Compound, Symmetry, Case, Functional, Remark, Calculated band gap [eV], experiment
InBiTa2O8, P-1, -, optB88-vdW, -, 3.17, -
AgCd2GaSe4, I-42m, -, revM11, -, 5.62, "AgCd2GaSe4 (Pmn21): band gap = 1.7 eV (293 K, optical absorption edge)"
GaSb, -, "(111) biaxial strain, ε_∥ = +2.4%, ε_⊥ = 0", SCAN0, doubtful, 0.83, unstrained GaSb (F-43m): band gap = 0.67 eV
ordered Ge0.5Si0.5O2, I4_1md, under uniaxial strain of -2% in the [110] direction, PBEsol, -, 3.11, -
BaZrSe3, Cmmm, in the BaZrS3 lattice, HSE06, -, 0.39, -
Pd2NiSn, Fm-3m, on the lattice of Pd2AgSn, HSE06, -, 0.00, -
Al2BP3, P3m1, -, rSCAN, -, 1.36, -
InAlN2, P3m1, -0.8% uniaxial strain along [1-100], DD-r²SCANH, -, 2.38, "Al0.5In0.5N (alloy, wurtzite, P63mc): optical gap = 2.56 eV (film, sputtered on sapphire, degenerate n-type 10^20-10^21 cm-3, Burstein-Moss shifted)"